PET-OMat-S (machine-learned potential) gives Zr3Ta3Ga4 (Amm2) (remark: without LO-TO splitting) a highest zone-center phonon frequency of 275 cm-1.

PET-OMat-S (machine-learned potential) gives TaRhCo2 (P4/mmm) an elastic constant C44 of 178.9 GPa, a Poisson's ratio (Hill average) of 0.264, a longitudinal speed of sound in a polycrystal of 5.716 km/s, a transverse speed of sound in a polycrystal of 3.238 km/s and an elastic Debye temperature of 456.0 K.

GFN1-xTB (tight binding) predicts that spinel CdGa2O4 (Fd-3m) (-1% biaxial strain in the (001) plane) has a volume of 12 Å³/atom.

revPBE gives GeSi5N8 (Pm) (+3% biaxial strain in (001), no Poisson relaxation) a hole mass (harmonic mean over directions) of 1.064 m_e.

MACE-MPA-0 (machine-learned potential) gives CoRuNi (P3m1) a volume of 12 Å³/atom.

AM05 predicts that Cd2AsCl (R-3m) has a volume of 23 Å³/atom.

rVV10 predicts that CuGe2HfO5 (P3m1) has a density of 5.766 g/cm³, a mean distance to the nearest neighbour of 2.035 Å, a lattice constant a of 3.220 Å, a lattice constant c of 14.98 Å and a mean distance from the Cu site to its 3 nearest neighbours of 1.862 Å.

DFT (LDA) predicts that SiO2 (P3121) (+3.6% equibiaxial strain in (0001)) has a strain normal to the (0001) plane of -0.529 %.

SCAN predicts that ZnSe (P6222) has a volume of 20 Å³/atom. In the lab, ZnSe (F-43m) shows a volume of 22.55 Å³/atom (diffraction).

GFN1-xTB (tight binding) predicts that ZrSe3 (P21/m) ([100] axis strained uniaxially by +1.5%) has an energy relative to the unstrained cell of 1.350 meV/atom and a uniaxial stress, positive in tension of 1.831 GPa.

DFT-PBEsol gives HfZrO4 (P-4m2) (pressurized to 12 GPa) a lattice constant a of 3.516 Å, a lattice constant c of 5.032 Å, a density of 8.911 g/cm³, a mean distance to the nearest neighbour of 2.058 Å, a shortest distance from O to its first shell of neighbours of 2.054 Å and a longest distance from O to its first shell of neighbours of 2.063 Å.

PBEsol+D3(BJ) gives InGaAl2O6 (Cm) a calculated band gap of 2.7 eV.

DFT-PBEsol gives Au2AgSn (Amm2) (+4.5% [001] uniaxial strain, lateral dimensions fixed) a mean distance to the nearest neighbour of 2.919 Å, a shortest distance from Au to its first shell of neighbours of 2.902 Å and a longest distance from Au to its first shell of neighbours of 3.255 Å.

DFT-r2SCAN predicts that AgNaO (P4/mmm) (pressurized to 2.5 GPa) (remark: doubtful) has a density of states within about 0.2 eV of the Fermi level of 0.031 states/eV per atom.

DFT (LDA) predicts that ScGe2SbS5 (P3m1) has a mean electron effective mass of 0.74 m_e.

HSEsol gives a sheet of InI an ionization energy of 5.1 eV.